{"formula": "Sn3Si5", "sg": "P-43m", "case": "ε_[111] = +1.2%, uniaxial", "xc": "GGA-PBE", "calculated band gap [eV]": 0.4}
{"formula": "HgPbSe2", "sg": "P4/mmm", "xc": "PET-MAD-S 1.6 (machine-learned potential)", "formation energy [eV/atom]": -0.4}
{"formula": "InGa2AlSb4", "sg": "R3m", "xc": "MACE-MPA-0 (machine-learned potential)", "remark": "without LO-TO splitting", "highest zone-center phonon [cm-1]": 287}
{"formula": "Fe2CoPt2", "sg": "I4mm", "xc": "GGA-PBEsol", "volume [Å³/atom]": 13}
{"formula": "hexagonal diamond Sn", "xc": "GGA-PBEsol", "elastic constant C44 [GPa]": 18.42, "Poisson's ratio (Hill average)": 0.272, "Vickers hardness (empirical estimate) [GPa]": 3.429, "longitudinal speed of sound in a polycrystal [km/s]": 3.581, "transverse speed of sound in a polycrystal [km/s]": 2.005, "elastic Debye temperature [K]": 203.3, "experiment": "Sn (I41/amd): Poisson's ratio 0.36, Vickers hardness 0.0696 GPa (polycrystal, load 0.49 N, Vickers microhardness), longitudinal speed of sound 3.32 km/s (298 K), transverse speed of sound 1.67 km/s (polycrystal, 295 K); Sn (white, I41/amd): Debye temperature 189 K"}
{"formula": "CsKMgSe2", "sg": "P-4m2", "xc": "HSE06@PBE", "calculated smallest direct gap [eV]": 2.756}
{"formula": "Fe2PtNi", "sg": "Pmm2", "xc": "DFT-LDA", "calculated band gap [eV]": 0.0}
{"formula": "MnNiAlSn", "sg": "F-43m", "xc": "PW91", "remark": "doubtful: it includes the strain energy of another functional's geometry", "formation energy [eV/atom]": 0.1}